DFT results

According to HSE06, AgTi2TaS6 (P3m1, #156) has a calculated VBM–CBM gap of 0.00 eV. According to our DFT code (r2SCAN), MoS2 with 20% WS2, doped with 10^17.5 cm⁻³ Ti, grown at 1025 °C with anion share 0.7 (remark: in holes, at the solubility limit) has a log10 of the doping limit in cm⁻³ of 18.10. At the r2SCAN+rVV10 level, Sc4C2PI (R-3m, #166) shows a degree of elongation of the equilibrium particle shape of 1. According to r²SCAN, zircon-type lutetium(III) phosphate has a net spin moment of 0.00 μB/atom. At the GGA-PBE level, a (001)-oriented MoSi2-type TaNi2 surface (spin polarisation off) shows a surface energy of 2.40 J/m². According to B3LYP-D3(BJ), HF/HCOOH at 225 °C and 3000 Pa (remark: the pressure is the additive's, beside 1,000 Pa of HF) has a transition-state energy with the helper on nitride of -0.34 eV and a saddle-point energy on oxide with the helper molecule of 0.23 eV. At the DFT code (r2SCAN) level, GeO2 with 10^16.3 gallium dopant atoms per cubic centimetre, synthesized at 1000 °C with the anion share set to 1 (remark: an upper limit) shows a log10 of the compensating charge density in cm⁻³ of 12. According to r²SCAN, Sr3PO4N (C2/m, #12) has a net spin moment of 0.00 μB/atom. At the r²SCAN level, Ca3Mg2Bi2Te2 (R-3m, #166) shows a theoretical density of 4.97 g/cm³, a formation energy with respect to competing phases of 11 meV/atom and an E_coh of 3.32 eV atom⁻¹. According to r²SCAN, Ta3N5 (C2/m) has a theoretical density of 9.89 g/cm³, a formation energy with respect to competing phases of 79 meV/atom and an E_coh of 7.17 eV atom⁻¹. Measurements on it find a density of 10.04 g/cm³ (Ti3O5 type, calculated from lattice constants, electron diffraction). At the r2SCAN+rVV10 level, YInF6 (R-3, #148) shows an E_f of -3.61 eV atom⁻¹. According to r2SCAN+rVV10, Ag3PS4 (Pmn21) has a theoretical density of 4.80 g/cm³, a formation energy with respect to competing phases of -16 meV/atom and an E_coh of 3.42 eV atom⁻¹. At the r²SCAN level, Hf5N6 (R-3m, #166) shows an E_f of -1.75 eV atom⁻¹. According to r2SCAN+rVV10, YGa3Br6 (R3, #146) has a cell volume per atom of 33.3 Å3/atom. According to r2SCAN+rVV10, BaU2O7 (I4/mmm) has a cell volume per atom of 14.4 Å3/atom. At the r²SCAN level, ZrIrPt (Pnma, #62) shows an E_f of -0.92 eV atom⁻¹. At the r²SCAN level, GdOCl (P-6m2) shows a theoretical density of 6.17 g/cm³, a formation energy with respect to competing phases of 223 meV/atom and an E_coh of 5.88 eV atom⁻¹. At the VASP (PBE, initial state) level, the Cl–Si(O)–Si–Br dimer shows a right-atom Si 2p core level shift of 0.47 eV. At the r2SCAN+D4 level, thorium nitride iodide (P4/nmm, #129) shows a cell volume per atom of 26.5 Å3/atom. According to r²SCAN, W3ReSiP5 (Cm, #8) has a theoretical density of 10.08 g/cm³, an E_coh of 5.64 eV atom⁻¹ and a Fermi-level density of states of 0.363 per eV per atom. At the r²SCAN level, Rb2NbVO6 (Pmc2_1, #26) shows a theoretical density of 3.80 g/cm³, a formation energy with respect to competing phases of 58 meV/atom and an E_coh of 5.54 eV atom⁻¹. According to r²SCAN, a (001)-oriented ThOsGe2 surface (Immm, #71) has a non-dissociative CH4 adsorption energy with the r2SCAN functional of -0.15 eV. At the r²SCAN level, potassium molybdate(VI) (C2/m, #12) shows a cell volume per atom of 18.1 Å3/atom. Measurements on K2MoO4 (C2/m) find a volume of 18.21 Å³/atom (diffraction). According to VASP (PBEsol), BAs with 10^19.25 beryllium dopant atoms per cubic centimetre, synthesized at 850 °C with the anion share set to 1 has a log10 of the free hole concentration p in cm⁻³ of 19.25 and a solute supersaturation Δμ of -0.237 eV. According to r2SCAN+rVV10, LiBO2 (I-42d) has a theoretical density of 2.91 g/cm³ and a formation energy with respect to competing phases of -34 meV/atom. When LiBO2 (P21/c) is measured, the density is 2.223 g/cm³ (298 K). At the r2SCAN+rVV10 level, BiMgAsTe4 (C2/m, #12) shows a formation energy with respect to competing phases of 43 meV/atom. According to HSE06, Li2ThTe3 (R-3, #148) has a calculated Eg^dir of 2.18 eV. According to r²SCAN, HfZr2O3 (P-62m, #189) has a net spin moment of 0.00 μB/atom. According to HSE06, In2Ge3Te3O18 (P321, #150) has a cell volume per atom of 11.8 Å3/atom. At the r²SCAN level, HfPdAg (I4mm, #107) shows an E_f of -0.48 eV atom⁻¹. According to DD-RSH-CAM with spin-orbit coupling, ordered Ga0.8Al0.2As (Cmc2_1, #36) has a calculated VBM–CBM gap of 1.68 eV. As measured, Ga0.8Al0.2As (alloy, F-43m) has a band gap of 1.76 eV (film, low temperature, -400 mV bias, photocurrent onset). At the RPBE with the computational hydrogen electrode level, Pt(111) at −2% strain shows an overpotential for ORR of 0.470 V.